r2SCAN predicts that NbTa3 [P4/mmm] has a compression modulus of 195 GPa.
PBE predicts that cubic K₄I₃Cl [Pm3̄m, No. 221] has a compression modulus of 11 GPa.
PBEsol predicts that rock-salt SrSe [Fm-3m] has a compression modulus of 46 GPa. Experiment gives SrSe (Fm-3m) a bulk modulus of 45.2 GPa (powder).
PBEsol gives monoclinic niobium diphosphide (NbP₂) [C2/m, No. 12] a compression modulus of 167 GPa.
EAM (force field) gives orthorhombic TaW₂Mo [Pmmm, No. 47] a compression modulus of 262 GPa.
PBEsol predicts that hexagonal BeTiSi [P6₃/mmc, No. 194] has a compression modulus of 143 GPa.
PBEsol gives zhangpeishanite (BaFCl) a compression modulus of 48 GPa. Experimentally, it has a bulk modulus of 44 GPa (single crystal, 298 K, ultrasonic pulse echo and Brillouin scattering).
LDA gives cubic TaMo [Pm3̄m, No. 221] a compression modulus of 257 GPa.
PET-OMAD-S (machine-learned potential) gives tetragonal K₄TeSe [P4/mmm, No. 123] a compression modulus of 15 GPa.
PBEsol predicts that L12 ScRh₃ has a compression modulus of 213 GPa.
r2SCAN predicts that orthorhombic TiTaW₂ [Cmm2, No. 35] has a compression modulus of 219 GPa.
PBEsol predicts that sphalerite (zinc(II) sulfide) (at 12 GPa) has a compression modulus of 130 GPa. Experimentally, ZnS (zincblende, F-43m) at ambient pressure has a bulk modulus of 76.9 GPa (experimental value quoted from literature).
LDA predicts that tetragonal HgAlGaS₄ [I4̄, No. 82] has a compression modulus of 46 GPa.
LDA gives rocksalt zirconium mononitride [Fm3̄m, No. 225] a compression modulus of 284 GPa. In the lab, it shows a bulk modulus of 216 GPa (single crystal, from measured single-crystal elastic constants).
PBEsol gives tetragonal KRh₂P₂ [I4/mmm, No. 139] a compression modulus of 60 GPa.
BLYP predicts that rhombohedral KYO₂ [R3̄m, No. 166] (on the lattice of KLaO2) has a compression modulus of 38 GPa.
rev-vdW-DF2 gives wurtzite boron nitride a compression modulus of 375 GPa. Measurements on BN (P63mc) find a bulk modulus of 375 GPa (synchrotron powder diffraction in a diamond anvil cell to 66 GPa).
MACE-MPA-0 (machine-learned potential) predicts that trigonal YInN₂ [P3m1, No. 156] has a compression modulus of 111 GPa.
PET-OMat-S (machine-learned potential) gives rocksalt yttrium arsenide [Fm3̄m, No. 225] a compression modulus of 74 GPa.
PET-MAD-S 1.6 (machine-learned potential) predicts that Ti2NbVN4 [Cmmm] has a compression modulus of 274 GPa.
PET-OMAD-S (machine-learned potential) predicts that AlInSb2 [P-4m2] has a compression modulus of 46 GPa.
PBEsol predicts that RuOsAl4 [Cmmm] has a compression modulus of 191 GPa.
PBEsol predicts that cubic HfAu₂In [Fm3̄m, No. 225] has a compression modulus of 149 GPa.
PBEsol predicts that AlSb [F-43m] (at 2 GPa) has a compression modulus of 62 GPa. Experiment gives AlSb (sphalerite, F-43m) at ambient pressure a bulk modulus of 59.3 GPa (300 K, from elastic constants, ultrasonic wave propagation).